Simulation summary

Ba2LaTaO6 (R-3, #148) | MS2 (remark: doubtful: it includes the strain energy of another functional's geometry) | ΔEf: -3.13 eV/atom
scheelite CaWO4 | r2SCAN | volume: 13.1 Å³/atom [observed: volume 13.02 Å³/atom (298 K, diffraction)]
In2PbCl2Br2 (C2/m, #12), +1.2% biaxial strain in the (001) plane | r²SCAN+rVV10 | harmonic mean of the directional hole effective masses: 0.714 m_e | strain energy: 0.501 meV per atom | mean biaxial stress (tension positive): 0.158 GPa
Sn8GePb7 (P-4, #81), at 1 GPa | MS1 | N(E) within ~0.4 eV of EF: 0.183 states/eV per atom
W11Ru (Immm) | PET-OMAD-S (machine-learned potential) | lowest zone-center optical phonon frequency (negative if imaginary): 104.8 cm-1
YGaN2 (P-3m1, #164) | PBEsol | volume: 11.9 Å³/atom
Li3Ge (Fm-3m) | PBEsol+SOC | calculated band gap Eg: 0.00 eV
Co2PtNi3 (P3m1, #156), -3.6% biaxial strain in the (0001) plane | PBEsol+DMFT | calculated band gap Eg: 0.00 eV
gamma-GaSe, +1.5% uniaxial strain along [11-20] | rev-vdW-DF2 | volume: 25.1 Å³/atom [observed: unstrained GaSe (P63/mmc): volume 24.13 Å³/atom (diffraction)]
Rb2Ag2HfTe4 (C2/m, #12), +1% biaxial strain in the (001) plane | PET-OMat-S (machine-learned potential) | strain energy: 1.111 meV per atom | mean biaxial stress (tension positive): 0.546 GPa
rock-salt YSb | PBEsol | volume: 28.6 Å³/atom [observed: volume 29.28 Å³/atom (diffraction)]
Al2GeS (I-42d, #122), at 6 GPa | r2SCAN | calculated Eg (direct): 1.767 eV
Ag2Cu3Al5 (Cm), -0.8% biaxial strain in the (100) plane | r2SCAN | volume: 15.0 Å³/atom
C24H16 (P21) | rVV10 | calculated band gap Eg: 1.03 eV [observed: C24H16 (P21): optical gap 2.21 eV (film, UV-vis absorption onset)]
CaYIr2Ga (Imm2, #44) | r2SCAN | bulk modulus B: 116 GPa
Mg4Nb4FeRu3Ni4 (P-43m, #215) | r2SCAN | ΔEf: -0.13 eV/atom
Cu2FeAlO4 (P-3m1, #164) | r2SCAN | volume: 10.1 Å³/atom
MgLaCuAsP (Cm) | HSE06 | calculated band gap Eg: 0.99 eV
GeSn6C (Amm2, #38) | MS0 (remark: doubtful: it includes the strain energy of another functional's geometry) | ΔEf: 0.46 eV/atom
CrP2Se6 (R3, #146), +3% biaxial strain in the (0001) plane, other dimensions held | rev-vdW-DF2 | magnetic moment: 0.22 μB/atom
C20H17ClN2O4 (P1, #1), at 1.5 GPa | LDA (remark: doubtful) | harmonic mean of the directional hole effective masses: 2.787 m_e
LiTaPt2 (P4/mmm, #123) | HSE06 | calculated band gap Eg: 0.00 eV
Pb6SiS8 (F-43m, #216) | PBEsol | volume: 32.8 Å³/atom
Hf3NbRh12 (Im-3m), at 2 GPa | PBEsol | N(E) within ~0.4 eV of EF: 0.815 states/eV per atom